Calculated properties

Q: What does PBE+U give for Li2V3SbO8 in R-3m?
A: The total magnetic moment per atom is 0.00 μB per atom.

Q: What does MS2 give for ZrCrN2 in P-6m2 (using the ZrWN2 cell parameters)?
A: The total magnetic moment per atom is 0.74 μB per atom.

Task: estimate the PBE result for Mn3PtNi8 in C2/m.
Answer: total magnetic moment per atom 1.17 μB per atom

Q: What does r²SCAN+rVV10 give for B2 CoFe in Pm-3m (+2% biaxial strain in the (001) plane)?
A: The total magnetic moment per atom is 2.41 μB per atom.
In experiments on CoFe (Pm-3m), the net moment is 2.42 μB/atom (at room temperature, by vibrating sample magnetometry, on an annealed powder).

Q: What does rev-vdW-DF2 give for ReCl6 in R-3 (at 6 GPa)?
A: The total magnetic moment per atom is 0.11 μB per atom.

Q: What does PBEsol give for CuCd2ZnO4 in Amm2?
A: The total magnetic moment per atom is 0.12 μB per atom.

Task: estimate the vdW-DF-cx result for TiCrN2 in P3m1 (+0.75% axial strain in the [0001] direction).
Answer: total magnetic moment per atom 0.56 μB per atom

Q: What does PBEsol give for LiAgFeTe2 in C2/m (at 6 GPa) (remark: not the ground state)?
A: The total magnetic moment per atom is 0.58 μB per atom.

Task: estimate the r2SCAN result for Ba4Cr3O10 in I4/mmm.
Answer: total magnetic moment per atom 0.35 μB per atom

Q: What does LDA give for Fe6CoNi in P4/mmm (using the Fe6PtNi cell parameters)?
A: The total magnetic moment per atom is 2.23 μB per atom.

Q: What does PBEsol give for Cr3AuZn2 in P-3m1?
A: The total magnetic moment per atom is 1.72 μB per atom.

Task: estimate the PBE result for MoFeCuZn in P4mm.
Answer: total magnetic moment per atom 0.60 μB per atom

Q: What does PBEsol give for Ti3Ru5 in Im-3m?
A: The total magnetic moment per atom is 0.18 μB per atom.

Task: estimate the PBE+U result for Gd3Y2Zn2 in P6_3/mmc.
Answer: total magnetic moment per atom 3.37 μB per atom

Q: What does PBE give for K2CoP2 in Cmcm?
A: The total magnetic moment per atom is 0.16 μB per atom.

Q: What does PBE give for dicobalt boride (Co2B) in I4/mcm (remark: doubtful)?
A: The total magnetic moment per atom is 0.67 μB per atom.
As measured, it has a saturation moment per atom of 0.507 μB (Al2Cu type, bulk magnetic measurements).

Q: What does WC give for Bi2RuAlO6 in Fm-3m (remark: doubtful)?
A: The total magnetic moment per atom is 0.06 μB per atom.

Task: estimate the PBE result for LaCeH6 in R-3m.
Answer: total magnetic moment per atom 0.13 μB per atom

Task: estimate the PBE+U result for Sr4La2Mn6O13 in Fmmm.
Answer: total magnetic moment per atom 0.40 μB per atom

Q: What does r2SCAN give for cubic perovskite lanthanum manganite?
A: The total magnetic moment per atom is 0.80 μB per atom.

Task: estimate the PBEsol result for TiNbCo3Al3 in P-4m2.
Answer: total magnetic moment per atom 0.26 μB per atom

Task: estimate the PBE+U result for manganese(II) oxide (MnO) in I-4m2 (+1.5% equibiaxial strain in (001)).
Answer: total magnetic moment per atom 0.00 μB per atom

Task: estimate the r2SCAN result for SrV4O8 in C2/m.
Answer: total magnetic moment per atom 0.14 μB per atom

Q: What does r2SCAN give for TiPbCSn in P3m1?
A: The total magnetic moment per atom is 0.32 μB per atom.